Q: What does HSE06 give for a sheet of SnGeBi4Te8 (+2% uniaxial strain along a shortest lattice vector, other dimensions held)?
A: The calculated band gap is 0.9 eV.

Q: What does GLLB-SC give for BaAlBO3F2 (P-62c, No. 190) (+1.5% [0001] uniaxial strain)?
A: The calculated band gap is 10.5 eV.
Experiment gives unstrained BaAlBO3F2 (P-62c) an optical gap of 7.52 eV (UV absorption edge).

Task: estimate the r2SCAN result for SnGe (Imm2) (+1% uniaxial strain along [010]).
Answer: calculated band gap 0.0 eV

Q: What does r2SCAN give for HfTi3O8 (Cmmm, No. 65) (+2% [100] uniaxial strain)?
A: The calculated band gap is 2.3 eV.

Task: estimate the B3LYP result for HInO2 (Pmn21).
Answer: calculated band gap 4.0 eV
In experiments on it, the optical gap is 3.7 eV (at an unstated temperature, by diffuse reflectance, on a powder).

Task: estimate the PBE result for Ti2SiCN2 (P3m1, No. 156).
Answer: calculated band gap 0.0 eV

Task: estimate the r2SCAN result for Al2InGaO6 (P-3m1, No. 164) (+2.25% [0001] uniaxial strain).
Answer: calculated band gap 3.5 eV

Q: What does LDA give for PbHgZn6S8 (P3m1, No. 156)?
A: The calculated band gap is 0.0 eV.

Q: What does PBE give for CaMnN2 (P63/mmc)?
A: The calculated band gap is 0.0 eV.

Task: estimate the HSE06@PBE result for Cs2AuInCl6 (Pmn21, No. 31) (P = 8 GPa).
Answer: calculated band gap 2.4 eV

Q: What does GW (G0W0@PBE) give for Al2CO (P-6m2, No. 187)?
A: The calculated band gap is 3.3 eV.

Task: estimate the LDA result for wurtzite AlSb (P63mc).
Answer: calculated band gap 1.1 eV
In experiments on AlSb (zincblende, F-43m), the band gap is 1.62 eV.

Q: What does PBEsol give for CdZn2S2Se (Imm2)?
A: The calculated band gap is 1.2 eV.

Task: estimate the LDA result for NbSn2 (Fddd, No. 70) (uniaxially strained by +2.4% along [001], zero transverse strain).
Answer: calculated band gap 0.0 eV
Experiment gives unstrained NbSn2 (Fddd) a band gap of 0 eV (a metal, no gap).

Q: What does PBE+D3(BJ) give for Zr2Sn2SSe7 (Cm, No. 8) (biaxially strained by -4.5% in the (100) plane, cell otherwise fixed)?
A: The calculated band gap is 0.0 eV.

Task: estimate the rSCAN result for chalcopyrite CuAlS2.
Answer: calculated band gap 2.1 eV
Measurements on it find a band gap of 3.5 eV (chalcopyrite).